Calculated properties

## RbIBrCl (R3m)
GGA-PBEsol results
volume: 35 Å³/atom

## VNi (P2/m)
SevenNet-l3i5 (machine-learned potential) results
volume: 12 Å³/atom

## CaAg2Zn2 (I4/mmm)
r²SCAN results
volume: 20 Å³/atom

## LaTaO4 (C2/c)
SevenNet-l3i5 (machine-learned potential) results
volume: 14 Å³/atom
experimental value: LaTaO4 (Cmc21): volume = 13.61 Å³/atom (diffraction)

## gamma-triphosphorus pentanitride, at a pressure of 8 GPa
PET-OMat-S (machine-learned potential) results
volume: 9 Å³/atom
experimental value: P3N5 (Imm2) at ambient pressure: volume = 9.25 Å³/atom (diffraction)

## Sc2ZrIn (P4/mmm), (001)-plane biaxial strain: +1%
r2SCAN+D3(BJ)-ATM results
volume: 23 Å³/atom

## KGaSiSeS3 (P1)
SevenNet-l3i5 (machine-learned potential) results
volume: 28 Å³/atom

## RbScO2 (I-42d)
HSE results
volume: 19 Å³/atom
experimental value: RbScO2 (P63/mmc): volume = 14.63 Å³/atom (diffraction)

## Sc4GaB3O12 (P-1)
GGA-PBEsol results
volume: 11 Å³/atom

## zinc-blende HgSe (F-43m)
LDA results
volume: 28 Å³/atom
experimental value: volume = 28.07 Å³/atom (diffraction)

## Rh3Al5 (Fmm2)
r²SCAN results
volume: 14 Å³/atom

## BaScGa (P4/nmm)
GGA-PBEsol results
volume: 29 Å³/atom